DFT results

1. PdSe$_2$ [C2/c]: r²SCAN r2SCAN phonon thermal conductivity in the a direction at 300 K from Boltzmann transport theory 8.51 W/(m·K), lattice thermal cond. κ$_{latt}$ ∥ b (T = 300 K, r2SCAN, Boltzmann eq.) 4.92 W/(m·K), c-axis κ$_{lat}$ at 300 K from first-principles Boltzmann transport (r²SCAN) 10.96 W/(m·K), mean free path above which phonons carry half of the heat at 300 K (Boltzmann transport, r²SCAN) 47.6 nm, direction-averaged phonon thermal conductivity of the isotopically pure crystal at 300 K from the Boltzmann transport equation with r2SCAN 8.61 W/(m·K), four-phonon contribution to the total scattering rate of heat-carrying phonons at 300 K (BTE, r2SCAN) 8.0 %; vs expt.: PdSe2 (Pbca): thermal conductivity 25.35 W/(m K) (nanostructure, 7.2 nm, in the basal plane, 295 K, micro-Raman thermometry), thermal conductivity 9.4 W/(m K) (nanostructure, 9.6 nm, in the basal plane, 295 K, suspended thermal bridge)
2. ZrGe [P213]: r²SCAN density ρ 6.92 g cm⁻³, decomposition energy (negative if stable) 319 meV/atom, E$_{coh}$ 5.34 eV atom⁻¹, DOS(E$_F$) 0.76 per eV per atom